4H-zinc monosulfide, -0.5% strain applied along the [0001] axis by r²SCAN → volume per atom 19.5 Å³/atom; vs measured: unstrained ZnS (4-layer polytype, P63mc): volume = 19.81 Å³/atom (diffraction)
Co2 Fe1 Sb1 (I4/mmm) by GGA-PBEsol → volume per atom 12.6 Å³/atom
Hg2 Mg3 S6 Zn1 (P3m1) by GGA-PBEsol → volume per atom 22.9 Å³/atom
Sn1 Te4 V1 (P-6m2) by rVV10 → volume per atom 29.8 Å³/atom
Bi1 In2 S4 Sb1 (P2/m) by LDA → volume per atom 23.5 Å³/atom
hexagonal lanthanum sesquioxide (P-3m1), -1% strain applied along the [1-100] axis by GGA-PBEsol → volume per atom 16.0 Å³/atom; vs measured: unstrained La2O3 (Ia-3): volume = 18.62 Å³/atom (diffraction)
Bi1 Ge2 In1 Te5 (Cm) by MACE-MPA-0 (machine-learned potential) → volume per atom 33.3 Å³/atom
Mg1 Ti5 (P-6m2), at a pressure of 5 GPa by HSE03 → volume per atom 17.2 Å³/atom
BSe (R-3m), +0.8% biaxial strain in the (0001) plane by LDA → volume per atom 15.7 Å³/atom
Ni2 Sn1 Zr2 (Cmmm) by HISS → volume per atom 17.3 Å³/atom; vs measured: Ni2 Sn1 Zr2 (P4/mbm): volume = 17.05 Å³/atom (diffraction)
Cu1 Ru1 Zn2 (P4/mmm) by HSE → volume per atom 13.1 Å³/atom
Cl1 Ga1 S1 (P21/m) by PET-OMat-S+D3(BJ) (machine-learned potential) → volume per atom 24.1 Å³/atom
wolframite-type magnesium wolframate (P2/c), (001)-plane biaxial strain: -0.8% by r2SCAN+rVV10 → volume per atom 10.7 Å³/atom; vs measured: unstrained MgWO4 (P2/c): volume = 11.00 Å³/atom (diffraction)
CdO (I4/m) by GGA-PBEsol → volume per atom 19.1 Å³/atom; vs measured: CdO (Fm-3m): volume = 12.94 Å³/atom (diffraction)
Hg2 Mg1 S4 Zn1 (I-42m) by PET-OMAD-S (machine-learned potential) → volume per atom 22.9 Å³/atom
Cd1 S2 Sn1 (P4/mmm) by LDA → volume per atom 21.0 Å³/atom